Q: What does GGA-PBEsol give for rhombohedral Zr2VMn (#166)?
A: The V/N is 16.7 Å³ per atom.

Q: What does MACE-MPA-0 (machine-learned potential) give for rhombohedral Ag2SnCdCl6 (#146)?
A: The V/N is 26.7 Å³ per atom.

Q: What does GGA-PBEsol give for cubic perovskite CsYbCl3 (#221) (+1.6% uniaxial strain along [110]) (remark: doubtful)?
A: The V/N is 29.8 Å³ per atom.

In experiments on unstrained HfN (Fm-3m), the volume is 11.53 Å³/atom (diffraction).
Task: estimate the GGA-PBEsol result for rock-salt hafnium mononitride (#225) (-0.8% uniaxial strain along [111]).
Answer: V/N 11.4 Å³ per atom

Task: estimate the r2SCAN+SOC result for Na3VS3Se (R3m).
Answer: V/N 40.3 Å³ per atom

Experiment gives NiO (Fm-3m) a volume of 9.08 Å³/atom (diffraction).
Q: What does GGA-PBEsol give for orthorhombic nickel(II) oxide (#63)?
A: The V/N is 8.8 Å³ per atom.

Q: What does SevenNet-0 (machine-learned potential) give for KY2BiO6 (R3) (at 8 GPa)?
A: The V/N is 14.9 Å³ per atom.

Q: What does r²SCAN give for tetragonal LaRu2GeP (#107)?
A: The V/N is 17.9 Å³ per atom.